| formula | symmetry | case | theory | remark | result | expt. |
|---|---|---|---|---|---|---|
| open-framework Si (Si24) | #63 | -0.75% isotropic strain within the (001) plane | DFT (PBE) | without LO-TO splitting | highest zone-center phonon frequency 528 cm⁻¹ | unstrained Si (diamond, Fd-3m): highest zone-centre phonon 15.56 THz (Raman spectroscopy) |
| Sn3S4Se2 | - | sheet, on the lattice of W3S4Se2 | DFT (PBEsol) | doubtful | work function 5.12 eV | - |
| HfMoN2 | #187 | ε_biax = +2% in the (0001) plane, all other strains zero | r2SCAN meta-GGA | - | density of states within about 0.2 eV of the Fermi level 0.592 states/eV per atom; energy relative to the unstrained cell 17.68 meV/atom; mean in-plane stress, positive in tension 12.65 GPa | - |
| β-Si3N4 | P63/m | +1% uniaxial strain along [11-20] | GFN1-xTB (tight binding) | - | calculated smallest direct gap 5.122 eV | unstrained Si3N4 (cubic spinel, Fd-3m): band gap 4.8 eV (powder, soft X-ray absorption and emission spectroscopy) |
| Mg2AlNbO6 | R3 | R3 order with 23% unlike pairs | PET-OMat-S (machine-learned potential) | - | energy relative to the R3 order with 46% unlike pairs 20.20 meV/atom | - |
| MgS2 | #166 | C2/m symmetry prior to optimization | r2SCAN meta-GGA | - | static dielectric constant 8.3 | - |
| RbAu3Se2 | #164 | +1.2% isotropic strain within the (0001) plane | GLLB-SC | - | mean electron effective mass 0.38 electron masses | - |
| SnPt3S4 | Pmmm | - | PET-OMAD-S (machine-learned potential) | - | formation energy -0.37 eV per atom | - |
| FeC2N2S2 | #2 | +1.6% isotropic strain within the (001) plane | HSE06 hybrid DFT | - | net magnetic moment 0.00 μB per atom | - |
| PbZnSSe | #156 | at 6 GPa | GLLB-SC | - | mean electron effective mass 0.80 electron masses | - |
| Hf2Zr2TiN5 | #166 | - | DFT (PBEsol) | - | volume 11.2 Å³ per atom | - |
| Ga2Al2PN3 | #42 | - | DFT (PBE) | - | calculated band gap 1.09 eV | - |
| half-Heusler LiInSn | - | - | DFT (PBE) | without LO-TO splitting | highest zone-center phonon frequency 208 cm⁻¹ | - |
| TlInAs2 | #123 | - | PET-MAD-S 1.6 (machine-learned potential) | - | formation energy 0.09 eV per atom | - |
| rock-salt LiBr | Fm-3m | +1.8% shear strain between [001] and [110] | DFT (PBE) | - | static dielectric constant 17.7 | unstrained LiBr (NaCl type, Fm-3m): static permittivity 13.2 (infrared reflectivity oscillator fit) |
| zinc-blende SnGe | - | +1.5% isotropic strain within the (001) plane | PET-OMAD-S (machine-learned potential) | - | energy relative to the unstrained cell 2.630 meV/atom; mean in-plane stress, positive in tension 0.973 GPa | - |